## Al₆PAs₅ [P3m1]
PBEsol results
remark: without LO-TO splitting
highest optical phonon frequency at Γ: 434 cm^-1

## monoclinic Cu₂SiS₃ [Cc]
HSE06 results
remark: without LO-TO splitting
highest optical phonon frequency at Γ: 572 cm^-1

## Y₃CuZn₂Al₃ [P6̄2m]
PBEsol results
remark: without LO-TO splitting
highest optical phonon frequency at Γ: 292 cm^-1

## Ba₂Ag₅LaSe₅S [Cm]
SevenNet-0 (machine-learned potential) results
remark: without LO-TO splitting
highest optical phonon frequency at Γ: 205 cm^-1

## Al₂BiSbTe₄ [P2/m], at a pressure of 2 GPa
HSE06 results
remark: without LO-TO splitting
highest optical phonon frequency at Γ: 263 cm^-1

## HfSiO₄ [P6₃mc], keeping the TiSiO₄ lattice
r2SCAN results
remark: without LO-TO splitting
highest optical phonon frequency at Γ: 1336 cm^-1
measured: unstrained HfSiO4 (I41/amd): highest zone-centre phonon 1018 cm⁻¹ (Raman spectroscopy)

## Y₃GaSe₂ [Immm], ε_biax = +1% in the (001) plane
PBEsol results
remark: without LO-TO splitting
highest optical phonon frequency at Γ: 209 cm^-1

## MoWSe₂Te₂ [P3m1]
r2SCAN+rVV10 results
remark: without LO-TO splitting
highest optical phonon frequency at Γ: 324 cm^-1

## Y₂CrN [R3̄m], ε_biax = +3% in the (0001) plane, all other strains zero
SevenNet-l3i5 (machine-learned potential) results
remark: without LO-TO splitting
highest optical phonon frequency at Γ: 244 cm^-1

## K2AgRhH6 [P-3m1]
WC results
remark: without LO-TO splitting
highest optical phonon frequency at Γ: 1829 cm^-1

## BaPb₂V₆O₁₈ [C2], [001]–[010] shear strain: +3%
PET-OMAD-S+D3(BJ) (machine-learned potential) results
remark: without LO-TO splitting
highest optical phonon frequency at Γ: 962 cm^-1

## Ga2InN2Sb [Cm]
PBEsol results
remark: without LO-TO splitting
highest optical phonon frequency at Γ: 573 cm^-1

## FeCu₂Ga₄ [I4/mmm]
r2SCAN results
remark: without LO-TO splitting
highest optical phonon frequency at Γ: 292 cm^-1

## L12 TaCo₃, ε_biax = +2.4% in the (111) plane, all other strains zero
HSE06 results
remark: without LO-TO splitting
highest optical phonon frequency at Γ: 290 cm^-1

## YRu₂P₂ [I4/mmm]
PBEsol results
remark: without LO-TO splitting
highest optical phonon frequency at Γ: 437 cm^-1

## Cs₂HgTe₂ [I4/mmm]
PBEsol+D3(BJ) results
remark: without LO-TO splitting
highest optical phonon frequency at Γ: 214 cm^-1

## Mg₂Cd₂Zn₂SO₅ [C2]
r2SCAN results
remark: without LO-TO splitting
highest optical phonon frequency at Γ: 530 cm^-1

## GeSi₁₁ [Pmm2]
PBEsol results
remark: without LO-TO splitting
highest optical phonon frequency at Γ: 504 cm^-1

## HfFeIrAl [F4̄3m]
MACE-MPA-0 (machine-learned potential) results
remark: without LO-TO splitting
highest optical phonon frequency at Γ: 274 cm^-1

## C40 TaSi2 [P6422]
PBEsol results
remark: without LO-TO splitting
highest optical phonon frequency at Γ: 410 cm^-1

## SrBi₂HfO₆ [R3], at a pressure of 4 GPa
r2SCAN+D3(BJ) results
remark: without LO-TO splitting
highest optical phonon frequency at Γ: 653 cm^-1

## BiSeO [I4/mmm], uniaxial strain ε = -1% along [001]
PBEsol results
remark: without LO-TO splitting
highest optical phonon frequency at Γ: 391 cm^-1

## KTaO₃ [Pm3̄m], [001]–[110] shear strain: +3.6%
r2SCAN results
remark: without LO-TO splitting
highest optical phonon frequency at Γ: 547 cm^-1
measured: unstrained KTaO3 (Pm-3m): highest zone-centre phonon 543 cm⁻¹ (powder, 300 K, infrared reflectivity)

## Cu3AgCl4 [I-42m], -1.6% biaxial strain in the (001) plane
HSEsol results
remark: without LO-TO splitting
highest optical phonon frequency at Γ: 247 cm^-1